{"formula": "ordered LiBiSe1.5S0.5(100) slab", "sg": "Imm2, #44", "case": "8.4 Å film", "xc": "RPBE", "electron affinity [eV]": 3.9}
{"formula": "marcasite-type CuSe2(100) slab", "case": "9.9 Å film", "xc": "LDA", "surface energy [J m⁻²]": 0.7}
{"formula": "NiGa2S4", "sg": "P-3m1, #164", "case": "free-standing 2D crystal, 1 layer", "xc": "r²SCAN+D3(BJ)", "remark": "not the ground state", "theoretical bandgap energy [eV]": 1.2, "experimental value": "bulk NiGa2S4 (trigonal layered, P-3m1): optical gap 1.5 eV (single crystal, reflectance with Kramers-Kronig analysis)"}
{"formula": "CsNiCl3", "sg": "P6_3/mmc, #194", "xc": "HSE06", "theoretical bandgap energy [eV]": 4.1, "experimental value": "optical gap 3.51 eV (powder, diffuse reflectance)"}
{"formula": "Hf3SSe5", "sg": "P3m1, #156", "case": "neutral sulfur-on-selenium antisite (site 3 of 5), 36-atom cell, from the pure elements", "xc": "LDA", "remark": "doubtful: it includes the strain energy of another functional's geometry", "formation enthalpy [eV]": -0.5}
{"formula": "ordered Ge1.5Si1.5N4", "sg": "Pm, #6", "case": "indium substitutional on silicon (site 2 of 3), 1 in 6", "xc": "SevenNet-l3i5+D3(BJ) (machine-learned potential)", "substitutional energy [eV]": 5.3}
{"formula": "Sc2GeSiO7", "sg": "Cm, #8", "xc": "PBEsol", "average ε_∞": 3.725, "directionally averaged long-wavelength refractive index": 1.930}
{"formula": "KTiSn2O6", "sg": "Amm2, #38", "xc": "MACE-MPA-0 (machine-learned potential)", "volume per atom [Å³ per atom]": 20}